{"compound": "BiTaO4", "space_group": "I41/amd", "method": "CHGNet 0.3.0+D3(BJ) (machine-learned potential)", "volume [Å³ per atom]": 15.8, "measured": "BiTaO4 (Pnna): volume 13.72 Å³/atom (diffraction)"}
{"compound": "CoCdSb4", "space_group": "P21/c", "method": "WC", "bulk modulus [GPa]": 80}
{"compound": "In4AlGaAs6", "space_group": "Cm", "method": "PET-MAD-S 1.6+D3(BJ) (machine-learned potential)", "volume [Å³ per atom]": 26.0}
{"compound": "chalcopyrite In0.5Ga0.5P", "space_group": "I-42d", "system": "(110) slab, t_film = 8.0 Å", "method": "PBEsol", "calculated smallest direct gap [eV]": 1.561, "measured": "bulk In0.5Ga0.5P (alloy, F-43m): band gap 1.9 eV (295 K)"}
{"compound": "PbSn4Se5", "space_group": "I4/mmm", "system": "(110) slab, t_film = 12.0 Å", "method": "r²SCAN+rVV10", "electron affinity [eV]": 3.52}
{"compound": "TiSiC2", "space_group": "P3m1", "system": "As dopant on a C site (site 6 of 6), 1 in every 24 substituted", "method": "LDA", "remark": "doubtful: the moment doesn't fit the electron count, so bands are partly filled on this k-mesh", "calculated widest gap near the Fermi level [eV]": 0.778, "calculated gap between filled and empty levels [eV]": 0.000}
{"compound": "GeSi2N4", "space_group": "Pm", "method": "HSE06@PBE", "calculated widest gap near the Fermi level [eV]": 5.044, "calculated gap between filled and empty levels [eV]": 5.044}
{"compound": "Ge2BiSbTe5", "space_group": "Cm", "method": "PBE", "lattice constant a [Å]": 13.71, "lattice constant b [Å]": 6.150, "lattice constant c [Å]": 9.760, "density [g/cm³]": 6.158, "mean distance to the nearest neighbour [Å]": 2.831, "mean distance from Bi to its 6 nearest neighbours [Å]": 3.160}
{"compound": "AuPS4", "space_group": "I-4", "system": "(100) surface, 9.8 Å film", "method": "HSEsol", "electron affinity [eV]": 5.22}
{"compound": "ZrSn2S6", "space_group": "C2/m", "system": "atomically thin sheet, 1 layer thick", "method": "LDA", "cleavage energy [J/m²]": 0.24}
{"compound": "ordered Ge2.5Si0.5C", "space_group": "P3m1", "system": "(11-20) slab, t_film = 3.6 Å", "method": "PBE", "ionization potential [eV]": 4.57}
{"compound": "In6Se5S", "space_group": "Cm", "method": "PET-OMat-S+D3(BJ) (machine-learned potential)", "bulk modulus [GPa]": 27}